Simulation summary

compound & space group & case & measured & functional & remark & result \\
\hline
B2 W$_{0.5}$Mo$_{0.5}$ & - & uniaxially strained by -3% along [111] & - & PET-OMAD-S (machine-learned potential) & without LO-TO splitting & highest-frequency Γ mode without LO–TO splitting 200 cm^-1 \\
NaFe4Sb12 & Im-3 & - & - & SevenNet-l3i5 (machine-learned potential) & - & volume 22.9 Å^3/atom \\
α-GaF$_{3}$ & - & constrained to the AlF$_{3}$ lattice & - & GGA-PBE & without LO-TO splitting & highest-frequency Γ mode without LO–TO splitting 639 cm^-1 \\
LaYSc$_{2}$O$_{6}$ & P3m1 & - & - & SevenNet-l3i5 (machine-learned potential) & - & C$_{11}$ 188.4 GPa; C$_{12}$ 140.8 GPa; C$_{13}$ 73.24 GPa; C$_{33}$ 121.9 GPa; C$_{44}$ 57.17 GPa \\
CdGeNSb & P3m1 & - & - & PET-OMat-S (machine-learned potential) & without LO-TO splitting & highest-frequency Γ mode without LO–TO splitting 616 cm^-1 \\
CsCl-type MgPd & - & - & - & optB88-vdW & doubtful & average v$_{F}$ 6.461 10⁵ m/s \\
Sr4Ti3O10 & I4/mmm & - & - & GGA-PBE & - & volume 12.9 Å^3/atom \\
Se & R-3 & - & - & r2SCAN+D3(BJ) & - & ΔE relative to P3221 24.71 meV per atom \\
ordered In$_{0.5}$Ga$_{0.5}$AlSe$_{3}$ & P-3m1 & (10-10) plane strained biaxially by +1.5% & - & vdW-DF-cx & - & DOS within ~0.2 eV of E$_{F}$ 0.369 states/eV per atom \\
δ-TiN & - & uniaxially strained by +3% along [001] & - & MEAM (force field) & - & wavenumber of the lowest-lying optical phonon at the Brillouin zone centre (negative if imaginary) 374.6 cm^-1 \\
Al$_{3}$PAsSb & Cm & - & - & HSE & - & calculated minimum vertical band gap 1.530 eV \\
LaCu$_{2}$ & P6/mmm & - & - & GGA-PBEsol & doubtful & wavenumber of the lowest-lying optical phonon at the Brillouin zone centre (negative if imaginary) 120.4 cm^-1 \\
CaTe$_{3}$ & P4/mmm & - & - & PBE+D3(BJ) & - & formation enthalpy -0.78 eV per atom \\
Zn$_{3}$Bi$_{2}$ & Pn-3m & pressure: 3 GPa & - & PW91 & doubtful & DOS within ~0.2 eV of E$_{F}$ 0.279 states/eV per atom \\
NbNO & I41md & +1% uniaxial strain along [110] & unstrained NbNO (P21/c): volume 10.65 Å³/atom (diffraction) & GGA-PBE & - & volume 13.4 Å^3/atom \\
Hf$_{4}$AlGeC$_{2}$ & P-6m2 & - & - & LDA & - & volume 15.6 Å^3/atom \\
TaVO$_{4}$ & P-42$_{1}$m & - & - & PET-OMat-S (machine-learned potential) & - & G$_{VRH}$ 87.40 GPa; VRH Young's modulus 230.2 GPa; C$_{11}$ 277.6 GPa; C$_{12}$ 188.5 GPa; C$_{13}$ 144.4 GPa; C$_{33}$ 377.6 GPa \\
RuRhAl$_{2}$ & Fm-3m & - & - & MACE-MPA-0 (machine-learned potential) & without LO-TO splitting & highest-frequency Γ mode without LO–TO splitting 319 cm^-1 \\
CdCuO$_{2}$ & P4/mmm & - & - & vdW-DF-C09 & - & volume 11.4 Å^3/atom \\
Pd$_{3}$Cu$_{3}$Sn$_{2}$ & R-3m & pressure: 8 GPa & - & GGA-PBE & - & volume 14.7 Å^3/atom \\
MnCoPtNi$_{5}$ & Pmmm & - & - & PET-OMat-S (machine-learned potential) & - & G$_{VRH}$ 84.22 GPa; VRH Young's modulus 218.6 GPa \\
Sc$_{6}$SSe$_{4}$Te$_{4}$ & - & free-standing 2D crystal & - & PBEsol0 & - & electron affinity χ 4.53 eV \\
Mo$_{3}$Mn$_{3}$IrPt & Pm & +4.5% biaxial strain parallel to (001), zero out-of-plane strain & - & LDA & - & average nearest-neighbor distance ⟨d$_{NN}$⟩ 2.541 Å; shortest bond length from Mo to its first coordination sphere 2.467 Å; longest Mo–X distance (X = first-shell neighbor) 3.112 Å \\
rocksalt LiBr & - & - & volume 20.81 Å³/atom (diffraction) & MACE-MPA-0 (machine-learned potential) & - & volume 21.1 Å^3/atom \\
CuAu-ordered Al$_{0.5}$Ga$_{0.5}$As & - & uniaxially strained by +0.5% along [100] & - & r²SCAN & - & volume 22.9 Å^3/atom \\
Ni$_{3}$Ru$_{4}$ & C2/m & - & - & GGA-PBE & - & DOS within ~0.2 eV of E$_{F}$ 1.133 states/eV per atom \\
RbCdScN$_{2}$ & P-4m2 & - & - & LDA & - & hole effective mass (harmonic mean over directions) 1.424 m0; G$_{VRH}$ 19.70 GPa; VRH Young's modulus 52.94 GPa; C$_{11}$ 123.4 GPa; C$_{12}$ 67.68 GPa \\
ZrSiC2 & Cm & - & - & r²SCAN & - & calculated minimum vertical band gap 0.471 eV \\
δ-MoN & P6$_{3}$mc & uniaxially strained by +1.2% along [0001] & unstrained MoN (P63mc): volume 10.01 Å³/atom (diffraction) & GGA-PBEsol & - & volume 9.9 Å^3/atom \\
HfNbV$_{2}$O$_{8}$ & C2/m & constrained to the HfNbIr$_{2}$O$_{8}$ lattice & - & GGA-PBE & - & max. atomic spin moment m$_{s}$ 1.456 μB \\
Ge$_{2}$NF & Pmn2$_{1}$ & - & - & rev-vdW-DF2 & - & hole effective mass (harmonic mean over directions) 0.729 m0 \\
2H-GaP & - & +1.5% biaxial strain parallel to (0001), zero out-of-plane strain & - & GGA-PBE & - & strain energy per atom 5.181 meV per atom; average in-plane stress (σ$_{xx}$ + σ$_{yy}$)/2 (tensile > 0) 2.753 GPa \\